DFT-PBE gives GaSbAs₂ (R3m, rhombohedral) (fixed GaAlAs₂ cell) (remark: without LO-TO splitting) a highest zone-center phonon of 199 cm⁻¹.

DFT-PBEsol predicts that Ag3TaSe2Te2 (Cmm2) (remark: without LO-TO splitting) has a highest zone-center phonon of 252 cm⁻¹.

PET-OMAD-S (machine-learned potential) gives InGaNSb (P3m1, trigonal) (remark: without LO-TO splitting) a highest zone-center phonon of 523 cm⁻¹.

DFT-PBEsol predicts that B₂NAs (P4̄m2, tetragonal) (biaxially strained by +1% in the (110) plane, cell otherwise fixed) (remark: without LO-TO splitting) has a highest zone-center phonon of 823 cm⁻¹.

DFT-PBE gives Ni₂PI (P6̄m2, hexagonal) (remark: without LO-TO splitting) a highest zone-center phonon of 299 cm⁻¹.

SevenNet-l3i5 (machine-learned potential) gives ordered Sn₀.₅Ge₀.₅O₂ (Cmmm, orthorhombic) (at 2.5 GPa) (remark: without LO-TO splitting) a highest zone-center phonon of 766 cm⁻¹.

DFT-PBEsol predicts that Pt₂BeGe (Fm3̄m, cubic) (remark: without LO-TO splitting) has a highest zone-center phonon of 254 cm⁻¹.

DFT (LDA) predicts that CdZnSSe (P3m1) (remark: without LO-TO splitting) has a highest zone-center phonon of 290 cm⁻¹.

PET-OMat-S (machine-learned potential) gives NaTlO (P6₃mc, hexagonal) (remark: without LO-TO splitting) a highest zone-center phonon of 398 cm⁻¹.

DFT-PBE gives ordered Mg₀.₅Zn₀.₅O (R3̄m, rhombohedral) (uniaxial [11̄00] strain of +2%) (remark: without LO-TO splitting) a highest zone-center phonon of 514 cm⁻¹.

DFT-PBEsol predicts that BaTiO₃ (Amm2, orthorhombic) ((001)-plane biaxial strain: -1.6%) (remark: without LO-TO splitting) has a highest zone-center phonon of 531 cm⁻¹. When unstrained BaTiO3 (Amm2) is measured, the highest zone-centre phonon is 532 cm⁻¹ (Raman scattering).

PET-OMAD-S (machine-learned potential) gives NaGaBiI (P6₃mc, hexagonal) (remark: without LO-TO splitting) a highest zone-center phonon of 174 cm⁻¹.

RPBE gives NbSiC₂ (P4̄m2, tetragonal) (remark: without LO-TO splitting) a highest zone-center phonon of 680 cm⁻¹.

GFN1-xTB (tight binding) predicts that zinc blende Si₀.₅Ge₀.₅ (F4̄3m, cubic) (remark: without LO-TO splitting) has a highest zone-center phonon of 332 cm⁻¹. Experiment gives Si0.5Ge0.5 (diamond-type random alloy, Fd-3m) a highest zone-centre phonon of 490 cm⁻¹ (film, 300 K, Raman scattering).

PET-OMat-S+D3(BJ) (machine-learned potential) predicts that Ga₂AlBN₄ (Pm, monoclinic) (remark: without LO-TO splitting) has a highest zone-center phonon of 932 cm⁻¹.

PBEsol+D3 predicts that Al₃P₂As (Imm2, orthorhombic) (remark: without LO-TO splitting) has a highest zone-center phonon of 447 cm⁻¹.

DFT-PBE gives LiAgO (F4̄3m, cubic) (remark: without LO-TO splitting) a highest zone-center phonon of 237 cm⁻¹.

DFT-PBEsol gives In₃Te₄ (Fd3̄m, cubic) (remark: without LO-TO splitting) a highest zone-center phonon of 148 cm⁻¹.

PET-MAD-S 1.6 (machine-learned potential) predicts that WReO₆ (P4/mmm, tetragonal) (remark: without LO-TO splitting) has a highest zone-center phonon of 898 cm⁻¹.

DFT-r2SCAN predicts that B2PN (P-4m2) (-2.4% biaxial strain in the (001) plane, other dimensions held) (remark: without LO-TO splitting) has a highest zone-center phonon of 959 cm⁻¹.

DFT-PBE predicts that ordered Hf₀.₅Ti₀.₅O₂ (P4̄m2, tetragonal) (remark: without LO-TO splitting) has a highest zone-center phonon of 683 cm⁻¹.

DFT-r2SCAN gives InGa₂Al₃N₆ (P3m1, trigonal) ((101̄0)-plane biaxial strain: -2.4%) (remark: without LO-TO splitting) a highest zone-center phonon of 872 cm⁻¹.

MEAM (force field) predicts that Mn3Fe2Ni5 (P4/mmm) (remark: without LO-TO splitting) has a highest zone-center phonon of 300 cm⁻¹.

DFT (LDA) predicts that Hg₃SiTe (Pmmm, orthorhombic) (remark: without LO-TO splitting) has a highest zone-center phonon of 274 cm⁻¹.

vdW-DF-cx gives InOBr (Pmmn, orthorhombic) (+4.5% axial strain along [010] at fixed cross-section) (remark: without LO-TO splitting) a highest zone-center phonon of 525 cm⁻¹.

DFT (LDA) gives a two-dimensional crystal of BN (uniaxial strain of +2.4% parallel to the shortest primitive vector, no Poisson relaxation) (remark: without LO-TO splitting) a highest zone-center phonon of 1341 cm⁻¹.

PET-OMAD-S+D3(BJ) (machine-learned potential) predicts that Y₃Sc₂N₅ (R3̄m, rhombohedral) (remark: without LO-TO splitting) has a highest zone-center phonon of 614 cm⁻¹.

vdW-DF2 predicts that LiPdGa2 (Fm-3m) (remark: without LO-TO splitting) has a highest zone-center phonon of 251 cm⁻¹.

DFT-r2SCAN predicts that cubic Laves phase ZrMo₂ (remark: without LO-TO splitting) has a highest zone-center phonon of 323 cm⁻¹.

DFT (LDA) predicts that InTe (P63/mmc) (+1.6% uniaxial strain along [11-20], other dimensions held) (remark: without LO-TO splitting) has a highest zone-center phonon of 211 cm⁻¹.

GFN1-xTB (tight binding) gives Ge3Sn (P-3m1) (+0.8% biaxial strain in the (0001) plane) (remark: without LO-TO splitting) a highest zone-center phonon of 236 cm⁻¹.

DFT (LDA) predicts that AgInSb₂ (P6̄m2, hexagonal) (remark: without LO-TO splitting) has a highest zone-center phonon of 151 cm⁻¹.